Calculated properties

formula	space group	system	theory	electron work function [eV]	expt.
InCa₂	Pnma	(010) surface	r2SCAN	3.21	-
gamma-NiZrH₃	-	(041) surface, NM calculation	r2SCAN	4.15	-
CuBe	Pm-3m	(110) surface	r2SCAN	5.13	-
Rh3Te8	R-3	(11-20) surface	r2SCAN+rVV10	4.93	-
Li4Ag4In	P-3m1	(20-23) surface	r2SCAN	3.42	-
MoUSi	Pnma	(210) surface	r2SCAN	4.02	-
Mo₄TaSi₃	I4/mcm	(111) surface	r2SCAN	4.32	-
PdTe	P42/m	(100) surface	r2SCAN+rVV10	5.01	-
Zr2W3Si4	Pnma	(011) surface	r2SCAN	4.21	-
Ta4Nb4Mo	I4/mmm	(310) surface	r2SCAN	3.79	-
Co3Si2	P-3m1	(0001) surface, no spin	r2SCAN	4.44	-
LuNi4B	P6/mmm	(10-11) surface, no spin	RPBE	3.78	-
Y₄PbN₃	P6₃/mmc	(213̄0) surface	r2SCAN	2.53	-
AgHf₂	I4/mcm	(312) surface	r2SCAN+rVV10	4.09	-
1T-PtTe₂	-	(0001) surface	r2SCAN+rVV10	4.49	PtTe2 (1T, P-3m1): work function 4.65 eV (single crystal, (001) face, ultraviolet photoelectron spectroscopy)
UNiGa5	P4/mmm	(112) surface	r2SCAN	4.05	-
ThSi2-type YSi2	I41/amd	(107) surface	r2SCAN	3.89	YSi2 (phase not stated): work function 3.48 eV (thermionic emission)
TiTe₃	P2₁/m	(001) surface	rev-vdW-DF2	4.91	-
Pd13Al2	P-1	(113) surface	r2SCAN	5.05	-
Pd8Sn2As	P4/mmm	(102) surface	r2SCAN	4.34	-
Ni₂MgLa₂	P4/mbm	(201) surface, NM calculation	r2SCAN	2.96	-
Fe3Co7	P4/mmm	(103) surface	r2SCAN	4.39	-
In₂Ag₇Mg₃	I4/mmm	(100) surface	r2SCAN	4.31	-
CaNiAl4	Cmcm	(112) surface, no spin	r2SCAN	3.98	-
La₃N₂	C2/m	(131) surface	r2SCAN+rVV10	2.59	-
Al₃Ca₂Si	R3̄m	(011̄5) surface	r2SCAN	3.33	-
PdPt8	I4/mmm	(100) surface	r2SCAN	5.34	-
Co₂MnLu₂	Immm	(112) surface	r2SCAN	3.64	-
ZnNi₆Nb₆	R3̄m	(101̄4) surface	r2SCAN	3.99	-
CoFe₆Si	P4/mmm	(312) surface	r2SCAN	4.11	-
NbSi	Immm	(110) surface	r2SCAN	4.80	-
PdBiSe	P2₁3	(210) surface	RPBE	4.45	-